We ran HSE06 on ordered Cd0.5Zn0.5S0.5Se0.5 in #156 ((0001) biaxial strain, ε = -0.8%) (remark: without LO-TO splitting) and found that its top zone-centre optical mode is 330 cm^-1.
When GaAl2Zn3Ir6 in #71 (strained +3.6% in shear between [001] and [010]) is calculated with PBEsol (remark: without LO-TO splitting), the top zone-centre optical mode is 352 cm^-1.
We ran PBEsol on B3 calcium monotelluride (pressurized to 1.5 GPa) (remark: without LO-TO splitting) and found that its top zone-centre optical mode is 192 cm^-1.
Experimentally, Si0.5Ge0.5 (diamond-type random alloy, Fd-3m) has a highest zone-centre phonon of 490 cm⁻¹ (film, 300 K, Raman scattering). When ordered Si0.5Ge0.5 in #44 ((001) biaxial strain, ε = -1.6%) is calculated with PBEsol (remark: without LO-TO splitting), the top zone-centre optical mode is 474 cm^-1.
We ran PBEsol on CuAg3Cl4 in #121 ((100) biaxial strain, ε = +3.6%) (remark: without LO-TO splitting) and found that its top zone-centre optical mode is 239 cm^-1.
We ran r2SCAN on AgCd2AlTe4 in I-42m (+1.5% biaxial strain in the (001) plane) (remark: without LO-TO splitting) and found that its top zone-centre optical mode is 298 cm^-1.
We ran PBEsol on Cs3RbAu2Bi2 in Pm (remark: without LO-TO splitting) and found that its top zone-centre optical mode is 150 cm^-1.
When Zn3BeS4 in #215 is calculated with LDA (remark: without LO-TO splitting), the top zone-centre optical mode is 522 cm^-1.
When Ag3PS2Te2 in #5 is calculated with MACE-MPA-0 (machine-learned potential) (remark: doubtful: it relaxed to a cell whose proportions differ from the given one's by over 8%; without LO-TO splitting), the top zone-centre optical mode is 456 cm^-1.
When RbAsTe2 in R3m is calculated with PBEsol (remark: without LO-TO splitting), the top zone-centre optical mode is 183 cm^-1.
We ran r²SCAN+D4 on LiSr2CuO4 in P4/mmm (on the lattice of LiSr2AgO4) (remark: without LO-TO splitting) and found that its top zone-centre optical mode is 549 cm^-1.
We ran MACE-MPA-0 (machine-learned potential) on Cu2Al2SeS3 in C2 (remark: without LO-TO splitting) and found that its top zone-centre optical mode is 406 cm^-1.
We ran PBEsol on In5Sr in #191 (strained +1.12% in shear between [11-20] and [0001]) (remark: without LO-TO splitting) and found that its top zone-centre optical mode is 132 cm^-1.
We ran PBEsol on Al2Ga3LuP6 in #156 (remark: without LO-TO splitting) and found that its top zone-centre optical mode is 450 cm^-1.
We ran GFN1-xTB (tight binding) on InGa3As4 in R3m (remark: without LO-TO splitting) and found that its top zone-centre optical mode is 254 cm^-1.
When Al3NiW2 in #166 (-4.5% [0001] uniaxial strain) is calculated with PBEsol (remark: without LO-TO splitting), the top zone-centre optical mode is 590 cm^-1.
We ran MACE-MPA-0 (machine-learned potential) on Cu3Ba2 in #166 (remark: without LO-TO splitting) and found that its top zone-centre optical mode is 125 cm^-1.
When As3P in P-1 is calculated with rVV10 (remark: without LO-TO splitting), the top zone-centre optical mode is 323 cm^-1.
When Ga4NAs3 in #25 is calculated with GFN1-xTB (tight binding) (remark: without LO-TO splitting), the top zone-centre optical mode is 370 cm^-1.
When lithium gallium disulfide in #115 is calculated with PBEsol (remark: without LO-TO splitting), the top zone-centre optical mode is 408 cm^-1.
When CuIr2Ba in #160 ((0001) biaxial strain, ε = -2.4%) is calculated with PET-OMat-S (machine-learned potential) (remark: without LO-TO splitting), the top zone-centre optical mode is 230 cm^-1.
We ran r2SCAN on InHf3N in #221 (remark: without LO-TO splitting) and found that its top zone-centre optical mode is 457 cm^-1.
We ran r2SCAN on AgCuHgSnTe4 in I-4 (at 8 GPa) (remark: without LO-TO splitting) and found that its top zone-centre optical mode is 220 cm^-1.
We ran PET-OMAD-S (machine-learned potential) on gamma-MoC in P-6m2 (remark: without LO-TO splitting) and found that its top zone-centre optical mode is 589 cm^-1.